hybrid DFT (HSE06) predicts that neutral Ga(In) (site 1 of 5) in Ga2In5PSb6 [Cm, No. 8] (supercell of 42 atoms) has a theoretical occupied-unoccupied gap of 0.079 eV.

DFT-PBEsol predicts that MoN12WZr6 [Cm, No. 8] has a heat of formation of -1.34 eV/atom.

r2SCAN+SOC gives RhAl5 [I4/mcm] an average DOS within approximately ±0.4 eV of the Fermi level of 0.289 states/eV per atom.

DFT-PBEsol gives HfN4Ti5V2 [Pm, No. 6] a K0 of 221 GPa.

r2SCAN+rVV10 predicts that neutral Va(Rb) in Br6NaRb2Rh [P-3m1, No. 164] (vs. pure elements, 30 atoms/cell) has a formation energy E_f of 4.97 eV.

hybrid DFT (HSE06) gives Lu substituting for Y in LaY2Ir7Cu2 [C2/m] (1 in 6) an average DOS within approximately ±0.4 eV of the Fermi level of 0.516 states/eV per atom.

r2SCAN+D3(BJ) predicts that IrMg2Zn2 (110) [C2/c, No. 15] (8.5 Å slab) has a vacuum work function of 3.72 eV.

r2SCAN+rVV10 gives neutral Va(Mn) in MnSnTe4Tl2 [I-42m, No. 121] (supercell of 32 atoms) (remark: not the ground state; doubtful: the moment doesn't fit the electron count, so bands are partly filled on this k-mesh) a net spin magnetization integrated over the cell of 13.15 μ_B and a largest single-site spin moment (m_max) of 4.460 μ_B.

r2SCAN+D4 predicts that Cd2S3Zn (100) [Pmn2_1, No. 31] (8.0 Å slab) has an ionisation energy of 6.31 eV.

DFT-PBEsol gives O4WY (010) [Cmmm, No. 65] (13.8 Å slab) a vacuum work function of 3.86 eV.

r2SCAN+SOC gives neutral Va(Mg) (8-fold site) in AuCuMg4Rh2 [R-3m, No. 166] (supercell of 32 atoms) an average DOS within approximately ±0.4 eV of the Fermi level of 0.351 states/eV per atom.

DFT (r2SCAN) predicts that the (101) surface of Ba5O4 [I4/m] (9.3 Å film) has an ionisation energy of 2.40 eV.

hybrid DFT (HSE06) predicts that Cl(B) (site 1 of 5) in MgB7 (magnesium heptaboride) [C2/m, No. 12] (on 1 of 56 sublattice sites) has a theoretical widest band gap in the vicinity of the Fermi level of 0.523 eV and a theoretical occupied-unoccupied gap of 0.523 eV. In experiments on undoped MgB7 (Imma), the band gap is 1.9 eV (single crystal, UV-vis spectroscopy).

DFT (r2SCAN) predicts that MgPt2Y (110) [P4/mmm, No. 123] (4.9 Å slab) has a vacuum work function of 3.52 eV.

r2SCAN+SOC gives Ag3Sn4 (001) [C2/m, No. 12] (11.1 Å slab) a theoretical energy gap of 0.00 eV.

r2SCAN+D3(BJ) gives neutral N(i) in Hf3ScTe8 [C2/m, No. 12] (supercell of 24 atoms) an average DOS within approximately ±0.4 eV of the Fermi level of 0.357 states/eV per atom.

DFT (r2SCAN) predicts that Ge substituting for Cu in Cu3Sn [P63/mmc] (1 in 18) (remark: doubtful) has a substitutional energy of 1.16 eV.

hybrid DFT (HSE06) predicts that B2 ScZn (110) (4.7 Å slab) (remark: doubtful: it includes the strain energy of another functional's geometry) has a specific surface energy of 1.50 J/m2.

r2SCAN+D3(BJ) gives Sr substituting for Cs in CsKPdH4 [I-4m2] (1 in 4) a theoretical widest band gap in the vicinity of the Fermi level of 2.798 eV and a theoretical occupied-unoccupied gap of 0.000 eV.

LDA+U gives chalcopyrite copper gallium diselenide a theoretical energy gap of 0.57 eV. When it is measured, the band gap is 1.68 eV (chalcopyrite, 300 K).

DFT (r2SCAN) gives Ni(Ag) in chalcopyrite silver aluminum selenide [I-42d, No. 122] (on 1 of 8 sublattice sites) a net spin magnetization integrated over the cell of 0.997 μ_B and a largest single-site spin moment (m_max) of 0.893 μ_B.

DFT (r2SCAN) predicts that At6Cs2Po (111) [Fm-3m, No. 225] (20.7 Å slab) has a specific surface energy of 0.07 J/m2.

hybrid DFT (HSE06) gives Sb5SeY6 (010) [C2/m, No. 12] (19.2 Å slab) (remark: doubtful: it includes the strain energy of another functional's geometry) a specific surface energy of 1.16 J/m2.

DFT (r2SCAN) predicts that Li substituting for Mg in MgHgTe2 [P3m1] (1 in 9) has a theoretical widest band gap in the vicinity of the Fermi level of 0.692 eV and a theoretical occupied-unoccupied gap of 0.000 eV.